Sn3Pb3Si2 (P3m1) was studied in LDA, where its min. optical phonon freq. at Γ (imag. as negative) equals 22.53 1/cm.
K2AcAlSe4 (potassium actinium aluminum selenide) (P2/m) was studied in r²SCAN (remark: without LO-TO splitting), where its highest optical phonon frequency at Γ equals 246 1/cm.
Within r²SCAN, Pt2Mo-type VNi2 (Immm) ([001] axis strained by +3%, remaining dimensions unchanged) is found to have a mean distance to the closest neighbouring atom of 2.503 Å, a shortest Ni–neighbor distance in the first coordination shell of 2.503 Å and a maximum distance from Ni to its first-shell neighbors of 2.598 Å.
Within r²SCAN, Rh2In3 intermetallic (P-3m1) is found to have a unit cell dimension a of 4.488 Å, a c-axis lattice parameter of 5.493 Å, a density of 9.536 g/cm3, a mean distance to the closest neighbouring atom of 2.723 Å, a shortest Rh–neighbor distance in the first coordination shell of 2.719 Å and a maximum distance from Rh to its first-shell neighbors of 3.072 Å.
InSb2O4Br (P4/mmm) was studied in evGW0@r2SCAN, where its strong optical absorption onset E_onset at 10 μm⁻¹ equals 3.747 eV, its reflectance (589 nm) equals 17.79 %, its index of refraction at 589 nm equals 2.459, its k at 589 nm equals 0.000, its index of refraction at 193 nm equals 2.805 and its k at 193 nm equals 2.249.
Within HSE06, Sc3NiGa2Al3 intermetallic (P-62m) (remark: doubtful: it includes the strain energy of another functional's geometry) is found to have an enthalpy of formation of -0.76 eV atom⁻¹.
lithium arsenide (Fm-3m) was studied in PBEsol, where its κl,avg (300 K) equals 3.006 W m-1 K-1 and its mean κ_lat of the monoisotopic crystal at T = 300 K equals 3.031 W m-1 K-1.
ordered CdSn0.5Ge0.5As2 (I-4) was studied in PBEsol0, where its atomic volume equals 25.9 Å³ per atom.
gamma-tellurium dioxide ([100] axis strained by -3.6%, remaining dimensions unchanged) was studied in PBEsol, where its min. optical phonon freq. at Γ (imag. as negative) equals 58.53 1/cm, its average high-frequency dielectric constant equals 5.738 and its long-wavelength index of refraction (isotropic average) equals 2.395. Measurements on unstrained TeO2 (P41212) find a refractive index of 2.27 (at 633 nm). Measurements on unstrained TeO2 (alpha, tetragonal paratellurite, P41212) find an electronic permittivity of 5.38 (single crystal, along c, 300 K, FT-IR reflectance).
Within PBEsol, CoGaS (cobalt gallium sulfide) (Pmn21) is found to have a B0 of 128 GPa.
Within MACE-MPA-0 (machine-learned potential), Co2AgAl intermetallic (Fmmm) is found to have an atomic volume of 13.3 Å³ per atom.
Within AM05, SrNi2As2 (strontium nickel arsenide) (I4/mmm) (remark: doubtful: it relaxed to a cell whose proportions differ from the given one's by over 8%) is found to have a DOS near EF (about ±0.2 eV) of 0.538 states/eV per atom.
magnesium metastannate (Imma) was studied in MACE-MPA-0+D3(BJ) (machine-learned potential), where its atomic volume equals 11.5 Å³ per atom.
Within LDA, Au5Cd intermetallic (P-62m) is found to have a min. optical phonon freq. at Γ (imag. as negative) of 61.81 1/cm.
MgSnBr6 (magnesium tin bromide) (R-3) (under biaxial strain of -3% in the (0001) plane) was studied in PBEsol (remark: without LO-TO splitting), where its highest optical phonon frequency at Γ equals 231 1/cm.
Within PBEsol, PtPb2 intermetallic (Fm-3m) (at the lattice parameters of PtIn2) is found to have a min. optical phonon freq. at Γ (imag. as negative) of 130.2 1/cm.
Within mBEEF, ordered Mg0.25Cd0.25Zn0.5S (P-42m) (+2% (001) biaxial strain, out-of-plane dimension fixed) is found to have a strain energy per atom of 10.84 meV/atom and an average of the two in-plane principal stresses (tension taken as positive) of 2.906 GPa.
CsMgAuSe2 (Cmme) was studied in r²SCAN, where its average high-frequency dielectric constant equals 4.658 and its long-wavelength index of refraction (isotropic average) equals 2.158.
In3BP3Sb (Amm2) was studied in HSE06, where its calculated band-gap energy equals 0.99 eV.
LaY3Fe4C4 (lanthanum yttrium iron carbide) (I4mm) was studied in MACE-MPA-0 (machine-learned potential), where its enthalpy of formation equals -0.24 eV atom⁻¹.
LaAuGa2 intermetallic (R-3m) was studied in PET-MAD-S 1.6 (machine-learned potential), where its B0 equals 78 GPa.
Ga4N3As (Pmm2) was studied in HSE12s, where its DOS near EF (about ±0.2 eV) equals 0.040 states/eV per atom.
Within HSE06, layered LCO (R-3m) (uniaxial [1-100] strain of +3.6%) is found to have a calculated band-gap energy of 4.06 eV.
Within PET-OMat-S (machine-learned potential), ω-tantalum metal is found to have an atomic volume of 18.7 Å³ per atom. In the lab, Ta (P-421m) shows a volume of 18.44 Å³/atom (295 K, diffraction).